Formula; Symmetry; Case; Theory; Result; measured
rhombohedral Nb4WSi5; R-3m; -; PET-MAD-S 1.6 (machine-learned potential); lowest zone-center optical phonon frequency (negative if imaginary) 73.93 cm-1; -
FeSi-type ruthenium monosilicide; -; -0.75% biaxial strain in the (001) plane; DFT-PBEsol; volume per atom 12.8 Å³ per atom; -
orthorhombic CdHgBr2I2; Pmm2; -; PBE+D3(BJ); conduction-band effective mass 0.25 m₀; -
wurtzite gallium arsenide; -; -; PBE+D3(BJ); volume per atom 23.0 Å³ per atom; GaAs (F-43m): volume 22.59 Å³/atom (diffraction)
orthorhombic ordered In0.5Ga0.5P; Pmn21; +2% uniaxial strain along [100]; DFT-PBEsol; "longest In–X distance (X = first-shell neighbor) 2.546 Å; mean lateral strain ε_lat -0.503 %"; -
Pb2ZrTiO6; Pmm2; +0.5% biaxial strain in the (001) plane; DFT-HSE06; computed smallest direct gap 3.616 eV; -
monoclinic ScAlN2O8; C2; -; DFT-PBE; "volumetric mass density 2.850 g/cm3; mean nearest-neighbour (NN) spacing 1.466 Å; lattice parameter along the a axis 5.726 Å; b 6.550 Å; c lattice constant 7.084 Å; conventional unit-cell parameter β 91.42 degrees"; -
orthorhombic SiZr2GeO8; Pmm2; at 2 GPa; DFT-r2SCAN; computed bandgap 2.23 eV; -